{"formula": "Cr2O3", "sg": "R-3c", "xc": "revPBE", "C33 [GPa]": 309, "C44 [GPa]": 135, "C66 [GPa]": 89.6, "experimental value": "C33 = 362 GPa (eskolaite, 298 K), C44 = 159 GPa (single crystal)"}
{"formula": "GaCl3", "sg": "C2/m, #12", "xc": "BEEF-vdW", "ΔHf [eV/atom]": -1.25, "experimental value": "formation enthalpy = -525 kJ/mol (298 K, thermochemical tables)"}
{"formula": "ZrSiS", "sg": "P4/nmm", "xc": "PBEsol", "longitudinal elastic wave velocity [km/s]": 7.31, "vT [km/s]": 4.38, "characteristic Debye temperature Θ [K]": 564}
{"formula": "Li2ZnSnSe4", "sg": "Pc, #7", "xc": "r²SCAN+D4", "average volume per atom [Å³ per atom]": 24.5, "experimental value": "volume = 24.45 Å³/atom (296 K, diffraction)"}
{"formula": "perovskite KZnF3", "xc": "LDA", "low-frequency dielectric constant": 9.3, "experimental value": "static permittivity = 8.85"}
{"formula": "KTP-type RbTiO(PO4)", "xc": "vdW-DF3-opt2", "bulk elastic modulus [GPa]": 86}
{"formula": "CdSnP2 chalcopyrite", "xc": "HSE06", "characteristic Debye temperature Θ [K]": 295, "experimental value": "Debye temperature = 264 K (chalcopyrite)"}
{"formula": "AuCd-type MoPt", "xc": "LDA", "cell parameter a [Å]": 4.429, "cell length b [Å]": 2.703, "c-axis lattice parameter [Å]": 4.885, "experimental value": "a = 4.475, b = 2.729, c = 4.914 Å (on the paper's own axes)"}
{"formula": "Zr2Ga", "sg": "I4/mcm, #140", "xc": "revTPSS", "cell parameter a [Å]": 6.657, "c-axis lattice parameter [Å]": 5.394, "experimental value": "a = 6.708, c = 5.437 Å (diffraction)"}
{"formula": "Ca2N", "sg": "R-3m, #166", "xc": "B3LYP, Reuss's bound, as under hydrostatic pressure", "bulk elastic modulus [GPa]": 32, "experimental value": "bulk modulus = 45 GPa (synchrotron powder XRD in a diamond-anvil cell at room temperature)"}
{"formula": "Sr2CaWO6", "sg": "P21/c", "xc": "PBE+U", "ΔHf [eV/atom]": -2.98}
{"formula": "alpha-BeH2", "sg": "Ibam", "xc": "BLYP", "G (polycrystalline average) [GPa]": 21.0, "isotropic Young's modulus [GPa]": 45.8, "Poisson's ratio (polycrystalline average)": 0.0903, "C11 [GPa]": 31.8, "C12 [GPa]": -2.7, "C13 [GPa]": 0.3}
{"formula": "calcite (CaCO3)", "xc": "AM05", "average volume per atom [Å³ per atom]": 12.3, "experimental value": "volume = 12.20 Å³/atom (diffraction)"}
{"formula": "marcasite-type RuP2", "sg": "Pnnm", "xc": "vdW-DF2", "cell parameter a [Å]": 5.245, "cell length b [Å]": 6.085, "c-axis lattice parameter [Å]": 3.030, "experimental value": "a = 5.117, b = 5.891, c = 2.871 Å (diffraction, on the paper's own axes)"}
{"formula": "KInS2", "sg": "C2/c, #15", "xc": "r²SCANh", "calculated bandgap energy [eV]": 3.29}
{"formula": "hexagonal VB2", "xc": "HSE06+D3", "net spin moment [μB/atom]": 0.02}
{"formula": "huanzalaite (MgWO4)", "xc": "B3LYP", "C33 [GPa]": 288, "C44 [GPa]": 69.4, "C66 [GPa]": 32.1}
{"formula": "HoAu2", "sg": "I4/mmm, #139", "xc": "r²SCAN+rVV10", "cell parameter a [Å]": 3.674, "c-axis lattice parameter [Å]": 8.923, "experimental value": "a = 3.677, c = 8.94 Å (diffraction)"}
{"formula": "rock-salt HfC", "xc": "vdW-DF2", "C33 [GPa]": 445, "C44 [GPa]": 163, "C66 [GPa]": 163, "experimental value": "C44 = 180 GPa"}
{"formula": "Ni3S4", "sg": "Fd-3m, #227", "xc": "OFR2", "average volume per atom [Å³ per atom]": 14.7, "experimental value": "volume = 16.05 Å³/atom (diffraction)"}
{"formula": "xenotime ErPO4", "xc": "HSEsol", "remark": "4f levels left out", "calculated Eg^dir [eV]": 8.15}
{"formula": "Pd2HfGa", "sg": "Fm-3m", "xc": "revPBE", "average volume per atom [Å³ per atom]": 16.9}
{"formula": "Ni3Sn4", "sg": "C2/m", "xc": "r²SCAN+D4", "average volume per atom [Å³ per atom]": 17.6, "experimental value": "volume = 17.86 Å³/atom (diffraction)"}
{"formula": "Li3Al2", "sg": "R-3m, #166", "xc": "r²SCANh", "ΔHf [eV/atom]": -0.20}